Simulation summary

rhombohedral silver aluminum sulfide (space group R3m) by PBE0 → calculated energy gap 3.4 eV [measured: AgAlS2 (I-42d): band gap 3.13 eV (single crystal, room-temperature gap)]
orthorhombic W2MoC2Si (space group Amm2) by r2SCAN+SOC → calculated energy gap 0.0 eV
MgNiIn (space group I4mm), on the lattice of MgPtIn by DFT-LDA → calculated energy gap 0.0 eV
zinc-blende magnesium sulfide by HSE06 hybrid DFT → calculated energy gap 4.6 eV
tetragonal Au2CuVTe4 (space group P-42m) by HSE06 hybrid DFT → calculated energy gap 0.9 eV
rhombohedral Pb3Ge11 (space group R3m) by r2SCAN meta-GGA → calculated energy gap 0.0 eV
monoclinic CsBeBrCl2 (space group Cc), +2.4% uniaxial strain along [100] by r2SCAN+D3(BJ) → calculated energy gap 5.9 eV
cubic Ba2ZrSnO6 (space group Fm-3m) by HISS+SOC → calculated energy gap 7.1 eV [measured: BaZr0.5Sn0.5O3 (alloy, Pm-3m): band gap 4.2 eV (UV-vis diffuse reflectance at room temperature)]
VF5 (space group Cc), at 1 GPa by HSE06+D3(BJ) → calculated energy gap 5.4 eV
rhombohedral Bi3AsTe6 (space group R3m) by evGW0@r2SCAN → calculated energy gap 0.6 eV
La4S2TeSeH4 (space group C2/m), -0.75% biaxial strain in the (010) plane by DSH+SOC → calculated energy gap 2.8 eV
rhombohedral CaLuTeSe (space group R3m) by HSE03 → calculated energy gap 0.0 eV
monoclinic SrAlSiP3 (space group P2_1) by vdW-DF3-opt1 → calculated energy gap 1.6 eV
orthorhombic TaWNb2C4 (space group Pmm2), on the lattice of TaWMo2C4 by LAK → calculated energy gap 0.0 eV
tetragonal InGaAlBN4 (space group I-4) by r2SCAN meta-GGA → calculated energy gap 2.3 eV
orthorhombic strontium scandate (space group Cmcm) by r2SCAN meta-GGA → calculated energy gap 3.3 eV
trigonal Ge3Si2C (space group P3m1), +0.8% biaxial strain in the (11-20) plane by r2SCAN meta-GGA → calculated energy gap 0.0 eV
RbLiMgO2 (space group C2/m) by HSE06 hybrid DFT → calculated energy gap 5.0 eV
La5AgS8 (space group F-43m) by TPSS → calculated energy gap 2.3 eV
stannite-type Cu2CdSnTe4, +0.75% uniaxial strain along [100] by HSE06 hybrid DFT → calculated energy gap 0.7 eV
NiAs-type AlAs (space group P63/mmc), +2.4% biaxial strain in the (0001) plane, other dimensions held by HSE06 hybrid DFT → calculated energy gap 0.0 eV [measured: unstrained AlAs (F-43m): band gap 2.17 eV (298 K)]
rhombohedral Hf2Mn3Ir (space group R-3m), -1% biaxial strain in the (11-20) plane by DFT (PBEsol) (remark: not the ground state; doubtful) → calculated energy gap 0.0 eV
monoclinic LaSc5O9 (space group Cm), -1.6% uniaxial strain along [010] by DFT-LDA → calculated energy gap 3.0 eV
rhombohedral CdHg2Zn2Te5 (space group R3m), on the lattice of MgHg2Zn2Te5 by HSE06 hybrid DFT → calculated energy gap 0.9 eV